DFT results

Ni2C in I4/mcm; PBEsol+SOC; calculated bandgap energy: 0.00 eV
TiMoN in P4/mmm; PBEsol+DMFT; calculated bandgap energy: 0.00 eV
MgCa4La in P4/mmm, at the lattice parameters of SrCa4Mg; DFT-r2SCAN; calculated bandgap energy: 0.00 eV
Zn2AgPt in Fm-3m; HISS; calculated bandgap energy: 0.00 eV
NaN3 in I4/mcm; DFT-HSE06; calculated bandgap energy: 4.95 eV
lithium metagallate in I41/amd; evGW0@r²SCAN; calculated bandgap energy: 6.07 eV; vs measured: LiGaO2 (orthorhombic, Pna21): band gap = 5.6 eV
NiLaGe2 in R-3m; r²SCAN+rVV10; calculated bandgap energy: 0.00 eV
ditantalum pentoxide in Cmmm, +4.5% [001]/[100] shear strain; PBEsol+D3(BJ)-ATM; calculated bandgap energy: 2.15 eV; vs measured: Ta2O5 (phase not stated): band gap = 4.0 eV (n-type)
ZnBeSe2 in P3m1; RS-DDH; calculated bandgap energy: 3.41 eV
tin(IV) hydride in C2/c, at 1 GPa; HSE06+D3; calculated bandgap energy: 5.64 eV
ScSbO4 in Cmmm, under uniaxial strain of +1.6% in the [010] direction, other dimensions fixed; DFT-r2SCAN; calculated bandgap energy: 2.23 eV
Al4BAs3Sb2 in Cm; HSEsol+SOC; calculated bandgap energy: 1.11 eV
CdZn3O4 in P-4m2; GW (G₀W₀@r²SCAN); calculated bandgap energy: 1.55 eV; vs measured: CdZn3O4 (alloy, P63mc): band gap = 2.46 eV (film, near-band-edge luminescence)
CuMoV2 in P4/mmm; HSE12s; calculated bandgap energy: 0.00 eV
InGaNSb in Pm, on the lattice of InGaNAs; rev-vdW-DF2; calculated bandgap energy: 0.00 eV
GaNi2Sb in P-6m2, at the lattice parameters of Ni2SnSb; DFT (LDA); calculated bandgap energy: 0.00 eV
Mg2SeTe in P4/mmm; DFT-r2SCAN; calculated bandgap energy: 1.31 eV
Ca2Ba2IBr7 in Cm, at the lattice parameters of Sr2Ca2IBr7; HSE06+D3(BJ); calculated bandgap energy: 4.67 eV
Mo2Ti3 in R-3m, +2% isotropic strain within the (0001) plane; DFT-HSE06; calculated bandgap energy: 0.00 eV
Fe4RuV in F-43m; TPSS (remark: doubtful); calculated bandgap energy: 0.00 eV
red copper oxide in Pn-3m, +1.5% [110] uniaxial strain; PBEsol+D3(BJ); calculated bandgap energy: 0.51 eV; vs measured: unstrained Cu2O (Pn-3m): band gap = 2.0 eV (bulk)
AlB2PAs2 in Imm2, at 15 GPa; r²SCAN50; calculated bandgap energy: 3.14 eV
Fe5Ga in Cmmm, -0.8% biaxial strain in the (001) plane; DFT-HSE06; calculated bandgap energy: 0.00 eV
WLuO4 in P2/c, at 5 GPa; HSEsol (remark: doubtful: the run may have ended in a false, metastable or unconverged electronic or spin state); calculated bandgap energy: 0.00 eV
HgAuCsTe2 in Cmme; DFT-HSE06; calculated bandgap energy: 1.48 eV
AlGa2N3 in P3m1; DFT-HSE06; calculated bandgap energy: 3.64 eV; vs measured: AlGa2N3 (alloy, P63mc): band gap = 4.09 eV (film, photoluminescence peak)
SrCu2Te2 in I4/mmm, -1.2% uniaxial strain along [100]; DFT-HSE06; calculated bandgap energy: 1.09 eV
Al3PAsSb in Cm, at 1.5 GPa; DFT-HSE06; calculated bandgap energy: 1.43 eV
La2Ti2GeO9 in C2/m; r²SCAN+D3(BJ)-ATM; calculated bandgap energy: 3.09 eV
HgAg2GeTe4 in I-4, -0.75% isotropic strain within the (001) plane; DFT-HSE06; calculated bandgap energy: 0.58 eV
InTlNa2Br4 in P2/m; DFT-HSE06; calculated bandgap energy: 3.29 eV
Sc2Sb in P4/nmm; HSEsol; calculated bandgap energy: 0.00 eV